| Compound | Space group | Case | Method | Remark | Result | observed |
|---|---|---|---|---|---|---|
| Li7Zn | Fm-3m, No. 225 | - | GGA-PBEsol | - | electrical resistivity at 300 K 18.2 μΩ-cm | - |
| SrCuSF | P4/nmm, No. 129 | - | GGA-PBEsol | - | cell volume per atom 16.3 A^3/atom | volume = 16.94 Å³/atom (diffraction) |
| ZrMo2O8 | C2/c | +2% uniaxial strain along [100], other dimensions held | r²SCAN | without LO-TO splitting | ω_max(Γ) 1022 1/cm | - |
| CdAs2 | I4122 | - | DFT-LDA | - | cell volume per atom 24.1 A^3/atom | - |
| TiRuPdGa | I-4m2 | - | r²SCAN | - | electrical resistivity at 300 K 24.4 μΩ-cm | - |
| TaP2 | Immm, No. 71 | - | HSEsol | - | cell volume per atom 15.6 A^3/atom | - |
| InGaAlN3 | P3m1 | -1% biaxial strain in the (11-20) plane | GGA-PBEsol | - | lowest Γ-point phonon frequency excluding acoustic modes (imaginary reported as negative) 90.93 1/cm; directionally averaged lattice thermal conductivity κ_L at 300 K 64.24 W/mK; lattice thermal conductivity perpendicular to the c axis at 300 K 76.69 W/mK; c-axis lattice thermal conductivity at 300 K 39.34 W/mK; direction-averaged lattice contribution to the thermal conductivity at 300 K with every element isotopically pure 65.97 W/mK | - |
| GaAl2B2N5 | Cm | - | r²SCAN+D3(BJ)-ATM | - | formation energy per atom -1.07 eV atom⁻¹ | - |
| chalcopyrite MgSiAs2 | - | - | DFT-LDA | - | calculated min. direct gap 1.400 eV | band gap = 1.83 eV |
| CsCuS | Cmcm | - | AM05 | - | electron effective mass 0.81 mₑ | - |
| BaSrGe | F-43m, No. 216 | - | DFT-LDA | without LO-TO splitting | ω_max(Γ) 118 1/cm | - |
| K5AuO2S | P4/mmm, No. 123 | - | MACE-MPA-0+D3(BJ) (machine-learned potential) | - | bulk modulus B_0 28 GPa | - |
| BiN2F5 | Immm | +2.4% shear strain between [010] and [100] | HSEsol | - | calculated min. direct gap 4.588 eV | - |
| EuMgZnAl | F-43m, No. 216 | under an applied pressure of 1.5 GPa | HSE | - | calculated band gap E_g 0.00 eV | - |
| Pd3Al | R-3m, No. 166 | - | WC | - | density of electronic states g(E) within roughly 0.4 eV on either side of the Fermi level 0.742 states/eV per atom | - |
| ordered Ba0.5Sr1.5CoPdN | Fmmm, No. 69 | (010)-plane biaxial strain: +1%, cell clamped out of plane | r²SCAN | - | density of electronic states g(E) within roughly 0.2 eV on either side of the Fermi level 0.408 states/eV per atom; E(ε) − E(0) 2.771 meV atom⁻¹; average in-plane stress (tensile positive) 2.078 GPa | - |
| ordered Mg0.25Zn0.75Se0.5Te0.5 | P3m1, No. 156 | under an applied pressure of 8 GPa | HSE | - | calculated min. direct gap 1.988 eV | - |
| LiTiRhPb | F-43m, No. 216 | under an applied pressure of 5 GPa | DD-r²SCANH | - | calculated band gap E_g 1.45 eV | - |
| MnRu2Sb | Fm-3m, No. 225 | - | OFR2 | - | net magnetization 1.01 μ_B/atom | - |
| NaIO3 | R3c, No. 161 | - | DFT-LDA | - | cell volume per atom 14.2 A^3/atom | NaIO3 (Pna21): volume = 14.94 Å³/atom (diffraction) |
| ordered Hg0.4Zn0.6Se | R3m, No. 160 | - | GGA-PBEsol | without LO-TO splitting | ω_max(Γ) 228 1/cm | - |
| Mg4Zn2In | R-3m | on the lattice of Mg4Au2In | BEEF-vdW | - | calculated band gap E_g 0.00 eV | - |
| NbPt3 | Pm-3m, No. 221 | - | PET-OMat-S (machine-learned potential) | - | longitudinal sound velocity v_l (polycrystalline) 4.477 km/s; transverse sound velocity v_t of the polycrystalline aggregate 2.122 km/s; Debye temperature from elastic constants 282.0 K | - |
| NaIrSe2 | R3m | on the lattice of NaIrS2 | evGW0@r²SCAN | - | calculated band gap E_g 1.42 eV | - |